We ran PBEsol on LiBGeS4 (space group I-4) and found that its V/N is 18.7 Å^3/atom.
We ran LDA on HCl (hydrogen chloride) (space group Pnma) (at 1.5 GPa) and found that its V/N is 13.9 Å^3/atom. When HCl (Cmc21) at ambient pressure is measured, the volume is 19.77 Å³/atom (diffraction).
We ran r²SCAN+D3(BJ) on C10H6S2 (space group P-1) and found that its V/N is 11.1 Å^3/atom. Experiment gives it a volume of 11.80 Å³/atom (298 K, diffraction).
When YFe2GeP (space group I4mm) (+1.2% uniaxial strain along [110]) is calculated with r²SCAN, the V/N is 14.8 Å^3/atom.
When Ga4AlAs2Sb3 (space group Imm2) is calculated with PBEsol, the V/N is 26.2 Å^3/atom.
When Ta5Mn4Ni (space group P4/mmm) (+2% biaxial strain in the (001) plane) is calculated with PBEsol, the V/N is 14.2 Å^3/atom.
We ran PBEsol on V5Ge3 (space group P63/mcm) and found that its V/N is 13.7 Å^3/atom. Experimentally, it has a volume of 14.23 Å³/atom (diffraction).
We ran BEEF-vdW on MoAgPt (space group Cmmm) and found that its V/N is 16.5 Å^3/atom.
We ran r²SCAN+SOC on Nb10Sn7 (space group P-31m) and found that its V/N is 19.6 Å^3/atom.
When BaRu2SiP (space group I4mm) is calculated with HSE06, the V/N is 19.8 Å^3/atom.
We ran HSEsol on Ag3TlGa2Se6 (space group I-4) and found that its V/N is 25.4 Å^3/atom.
We ran PBEsol on MoW2Al6 (space group C222) (at 6 GPa) and found that its V/N is 14.6 Å^3/atom.